Q: What does PET-OMAD-S (machine-learned potential) give for O8 Si3 W1 (space group #65)?
A: The bulk modulus is 276 GPa.

Q: What does SevenNet-0 (machine-learned potential) give for Cu1 O2 Rb3 (space group #167)?
A: The bulk modulus is 23 GPa.

Task: estimate the LDA result for ordered InP0.5Sb0.5 (space group #156).
Answer: bulk modulus 55 GPa

Q: What does SevenNet-l3i5 (machine-learned potential) give for C1 Nb1 Si1 Zr1 (space group #160)?
A: The bulk modulus is 169 GPa.

Task: estimate the GGA-PBE result for Hf2CN (space group P4/mmm).
Answer: bulk modulus 251 GPa

Task: estimate the RPBE result for Au3 Li1 (space group #221) (in the unit cell of NiAu3).
Answer: bulk modulus 109 GPa

Task: estimate the PET-OMat-S (machine-learned potential) result for C3 Hf1 N1 Ti3 (space group #160).
Answer: bulk modulus 248 GPa

Task: estimate the SevenNet-l3i5 (machine-learned potential) result for Mo1 N2 Ti1 (space group #25).
Answer: bulk modulus 260 GPa

Task: estimate the r2SCAN+SOC result for O6 Pb2 Sn1 Ti1 (space group #225) (at a pressure of 3 GPa).
Answer: bulk modulus 195 GPa

Q: What does PET-OMat-S (machine-learned potential) give for Ge2 Si4 W3 (space group #8)?
A: The bulk modulus is 198 GPa.

Q: What does GFN1-xTB (tight binding) give for ordered Sn0.2Si0.8C (space group #8)?
A: The bulk modulus is 195 GPa.

In experiments on Pt (Fm-3m), the bulk modulus is 274.1 GPa (single crystal, 300 K, inelastic X-ray scattering).
Q: What does r²SCAN give for Pt (space group Fm-3m)?
A: The bulk modulus is 274 GPa.

Q: What does PET-OMat-S (machine-learned potential) give for Au1 Rh1 Sn2 (space group #164)?
A: The bulk modulus is 90 GPa.

Task: estimate the LDA result for Mg1 N2 Sn1 (space group #156) (in the unit cell of MgGeN2).
Answer: bulk modulus 238 GPa

Task: estimate the CHGNet 0.3.0 (machine-learned potential) result for Hg2 Mn3 O8 (space group #12).
Answer: bulk modulus 77 GPa

Q: What does GGA-PBE give for Os1 Te1 Ti1 (space group #216)?
A: The bulk modulus is 160 GPa.